Simulation summary

DFT-PBEsol predicts that RaO2 (space group C2/m) has a mean electronic dielectric constant ε_∞ of 3.665 and a n_∞ (orientational average) of 1.915.

DFT-PBEsol gives SrPb3Te4 (space group Cmmm, No. 65) a softest optical mode frequency at q = 0 (negative if unstable) of 24.75 1/cm.

DFT-HSE06 gives Sn2Ge5Si (space group P3m1, No. 156) a formation energy of 0.08 eV/atom.

LDA (VWN) predicts that NbPtGa (space group F-43m) (+1% uniaxial strain along [001]) has a theoretical min. direct gap of 0.394 eV.

rVV10 gives SrI2 (space group R-3m, No. 166) a softest optical mode frequency at q = 0 (negative if unstable) of 70.73 1/cm.

DFT-PBEsol gives SnGe7 (space group Pmm2) a N(E) within ~0.2 eV of E_F of 0.042 states/eV per atom.

DFT-r2SCAN predicts that CaZnVO4 (space group Imma, No. 74) has an average volume per atom of 12.2 A^3/atom.

DFT-r2SCAN gives In4Ga2As3Sb3 (space group P3m1, No. 156) (+1% uniaxial strain along [1-100]) a mean lateral strain ε_lat of -0.250 %.

GFN1-xTB (tight binding) predicts that 4H-Ge (space group P63/mmc) (+3.6% biaxial strain in the (11-20) plane) has a softest optical mode frequency at q = 0 (negative if unstable) of 42.74 1/cm.

HSE12s predicts that Cu2CdGeSSe3 (space group Cm, No. 8) (at 2 GPa) has a theoretical min. direct gap of 1.330 eV.

DFT-r2SCAN predicts that Ba2RuRhSi2 (space group P-4m2, No. 115) (remark: doubtful: it relaxed to a cell whose proportions differ from the given one's by over 8%; without LO-TO splitting) has a highest-frequency Γ mode without LO–TO splitting of 376 1/cm.

DFT-PBEsol gives V3Ag2 (space group I4/mmm, No. 139) an average volume per atom of 14.5 A^3/atom.

BEEF-vdW gives YRuZn (space group P-6m2, No. 187) (remark: without LO-TO splitting) a highest-frequency Γ mode without LO–TO splitting of 222 1/cm.

DFT-r2SCAN predicts that C54 TiSi2 (space group Fddd) (+0.8% biaxial strain in the (100) plane) has an average volume per atom of 14.2 A^3/atom. When unstrained TiSi2 (Fddd) is measured, the volume is 14.14 Å³/atom (diffraction).

TM gives MgV2O6 (space group C2/m, No. 12) (-2.4% biaxial strain in the (010) plane, other dimensions held) a theoretical E_gap of 2.87 eV.

DFT-r2SCAN gives In2SnTeO8 (space group Cmmm, No. 65) a formation energy of -1.60 eV/atom.

DFT (LDA) predicts that CdAlSbSe (space group R3m) has a formation energy of -0.38 eV/atom.

DFT-r2SCAN predicts that Pd2LiSn (space group Fm-3m) has a theoretical E_gap of 0.00 eV.

vdW-DF-C09 predicts that C (space group R-3m, No. 166) (+3.6% uniaxial strain along [0001]) has an E_strain of 1.936 meV/atom and a stress along the uniaxial loading direction (positive for tension) of 1.759 GPa.

DFT-PBEsol gives MgSnO3 (space group P21/m, No. 11) (-2.4% uniaxial strain along [010]) (remark: without LO-TO splitting) a highest-frequency Γ mode without LO–TO splitting of 702 1/cm.

r2SCAN+SOC gives Be3PbS3Se (space group P3m1, No. 156) (remark: doubtful: the gap is so narrow that the bands may be inverted) a m_h* (harmonic average over directions) of 0.532 mₑ.

PET-MAD-S 1.6 (machine-learned potential) predicts that Mg3ZnS4 (space group R-3m, No. 166) (remark: without LO-TO splitting) has a highest-frequency Γ mode without LO–TO splitting of 400 1/cm.

DFT-HSE06 predicts that Cu2HgPbS4 (space group I-42m, No. 121) (at 1 GPa) (remark: without LO-TO splitting) has a highest-frequency Γ mode without LO–TO splitting of 324 1/cm.

r2SCAN+SOC gives CaLi2 (space group Fd-3m) a N(E) within ~0.2 eV of E_F of 0.706 states/eV per atom.

HISS+SOC predicts that TaTe4 (space group P4/mcc, No. 124) (+1.6% uniaxial strain along [001], other dimensions held) has an E_strain of 2.311 meV/atom and a stress along the uniaxial loading direction (positive for tension) of 1.609 GPa.

Stillinger-Weber (force field) gives Cd5S4Te (space group P3m1, No. 156) a softest optical mode frequency at q = 0 (negative if unstable) of 23.77 1/cm.

DFT-HSE06 gives BaCuAl2 (space group R-3m, No. 166) a N(E) within ~0.2 eV of E_F of 0.615 states/eV per atom and an average band velocity magnitude at E_F of 5.062 10⁵ m/s.

DFT-PBEsol gives Cd4SSeTe2 (space group Pmm2, No. 25) an average volume per atom of 24.0 A^3/atom.

PET-OMAD-S (machine-learned potential) predicts that AlBAs2 (space group P-4m2, No. 115) has an average volume per atom of 17.9 A^3/atom.

DD-RSH-CAM gives ScAl3N4 (space group P3m1, No. 156) (-0.5% biaxial strain in the (0001) plane) a theoretical min. direct gap of 5.017 eV.

DFT-PBEsol gives Ti2NiGa (space group P4/mmm, No. 123) a direction-averaged ρλ of 10.26 10⁻¹⁶ Ω m², a basal-plane ρλ of 9.449 10⁻¹⁶ Ω m², a ν (Hill average) of 0.316, a polycrystalline longitudinal sound velocity of 5.847 km s⁻¹, a transverse wave speed c_T in a polycrystalline solid of 3.034 km s⁻¹ and an elastic-constant Debye temperature T_D of 419.5 K.

DFT-r2SCAN gives CaIn2PbCl6 (space group R3, No. 146) an average volume per atom of 32.0 A^3/atom.